r2SCAN run on Na₂AlFeO₄ in P2/m, No. 10 finished: mean atomic volume = 9.9 A^3/atom
r2SCAN run on Rb₂SeI₆ in Fm3̄m, No. 225 (remark: doubtful) finished: orientationally averaged effective hole mass (harmonic average) = 0.826 m_0
MACE-MPA-0+D3(BJ) (machine-learned potential) run on CsNa₂AsO₄ in I4̄2m, No. 121 finished: formation energy from the elements = -1.89 eV atom⁻¹
LDA run on elemental rhodium (Rh), uniaxial [111] strain of +2.4% finished: mean atomic volume = 13.4 A^3/atom [lab value: unstrained Rh (Fm-3m): volume 13.75 Å³/atom (diffraction)]
r2SCAN run on RbAg3Cl6 in Cmmm finished: mean atomic volume = 26.3 A^3/atom
optB86b-vdW run on Zr5Cd2C3 in R-3m finished: density of states within about 0.2 eV of the Fermi energy = 0.506 states/eV per atom
HSE06 run on CeNF in R3̄m, No. 166, +1.8% shear deformation between [11̄00] and [0001] (remark: doubtful) finished: effective mass of electrons = 4.65 m_0
r2SCAN run on AlGaS2Te in Pmm2 (remark: doubtful) finished: effective mass of electrons = 0.53 m_0
HSE06 run on indium(II) sulfide (InS) in Pnnm, No. 58, uniaxial [001] strain of +1.5% finished: mean atomic volume = 25.6 A^3/atom [lab value: unstrained InS (Pnnm): volume 23.29 Å³/atom (diffraction)]
PET-MAD-S 1.6 (machine-learned potential) run on Cs₂HfF₄Br₂ in C2/m, No. 12 (remark: doubtful: it relaxed to a cell whose proportions differ from the given one's by over 8%; without LO-TO splitting) finished: highest-frequency Γ mode without LO–TO splitting = 553 1/cm
r2SCAN run on Cu3Co4Ni5 in Pmm2, at 10 GPa finished: first-shell Co bond distance (max.) = 2.507 Å, volumetric strain = -4.629 %
r²SCAN-L run on Co₂Pt₃Ni₂ in I4mm, No. 107 finished: density of states within about 0.2 eV of the Fermi energy = 1.068 states/eV per atom, near-EF spin polarization = -64.39 %, maximum site-projected spin moment = 1.949 μB
OFR2 run on Ca₄Pd₃Zn in Pmm2, No. 25 finished: density of states within about 0.2 eV of the Fermi energy = 0.469 states/eV per atom
HSE06 run on K₂NiCoH₆ in P3̄m1, No. 164 (remark: doubtful: the run may have ended in a false, metastable or unconverged electronic or spin state) finished: calculated bandgap = 0.00 eV
PET-OMat-S (machine-learned potential) run on VMnGaC in P6̄m2, No. 187 finished: incompressibility = 155 GPa
WC run on Cd₃HgS₄ in Pm3̄m, No. 221 finished: density of states within about 0.2 eV of the Fermi energy = 0.149 states/eV per atom
PET-OMat-S (machine-learned potential) run on CaPb₂Zr₃O₉ in Cmmm, No. 65, at 4.5 GPa finished: mean atomic volume = 14.1 A^3/atom
PBEsol run on BaSrBi₂O₆ in Cm, No. 8 finished: mean atomic volume = 16.0 A^3/atom
PET-OMat-S (machine-learned potential) run on FeTa₂Ga₂ in P4/mbm, No. 127 finished: formation energy from the elements = -0.05 eV atom⁻¹
MACE-MPA-0 (machine-learned potential) run on K₅BiO₅ in C2/m, No. 12 finished: lowest zone-center optical phonon frequency (negative if imaginary) = -259.0 1/cm
r²SCAN+rVV10 run on HfNiSi₂ in Cmcm, No. 63 finished: mean atomic volume = 14.1 A^3/atom
PBEsol run on B7Bi3As2Sb2 in R3m (remark: doubtful: the gap is so narrow that the bands may be inverted) finished: effective mass of electrons = 0.21 m_0
r²SCAN+rVV10 run on WTiTe₄ in Cmm2, No. 35 finished: density of states within about 0.2 eV of the Fermi energy = 0.521 states/eV per atom
PET-OMAD-S+D3(BJ) (machine-learned potential) run on ZnSb₂Te in R3m, No. 160 (remark: without LO-TO splitting) finished: highest-frequency Γ mode without LO–TO splitting = 207 1/cm